Computed values

compound, symmetry, case, functional, remark, result, experimental value
Ba2RuNbO6, P4/mmm, -, RPBE, -, magnetic moment per atom 0.13 μB/atom, -
GeSc2SeTe3, Imm2, -, DFT (PBEsol), doubtful: the gap is so narrow that the bands may be crossed or inverted, calculated band gap Eg 0.13 eV, -
GeSi2O6, C2, -1% [100] uniaxial strain, DFT (PBE), doubtful, directionally averaged hole effective mass (harmonic mean) 3.502 m0, -
rock-salt SnSb, -, -, MS2, -, volume per atom 28.0 A^3/atom, volume 28.79 Å³/atom (diffraction)
MgBi2TiO6, R3, -, MACE-MPA-0 (machine-learned potential), -, volume per atom 13.1 A^3/atom, -
FeNi, R-3m, -, PET-OMat-S (machine-learned potential), -, volume per atom 11.2 A^3/atom, FeNi (P4/mmm): volume 11.49 Å³/atom (diffraction)
HgZnS2, Cm, -0.75% biaxial strain in the (010) plane, DFT (r2SCAN), -, calculated band gap Eg 0.94 eV, -
SiO2, P1, -0.5% (001) biaxial strain, DFT (PBEsol), -, elastic strain energy 0.307 meV per atom; mean in-plane normal stress in the tension-positive convention -0.413 GPa, -
GeSi5, Cm, -, DFT (r2SCAN), -, d_min(Ge–first shell) 2.375 Å; longest Ge bond length in the first coordination shell 2.432 Å, -
Sr2PtO2S2, Imm2, -, vdW-DF-C09, -, volume per atom 18.6 A^3/atom, -
ZrSnS4, -, "freestanding sheet, uniaxial strain of +2% in the sheet plane, transverse to the shortest primitive vector", DFT (PBEsol), without LO-TO splitting, top zone-centre optical mode 345 cm^-1, -
Ga5ScN6, Cm, -, GFN1-xTB (tight binding), -, compression modulus 103 GPa, -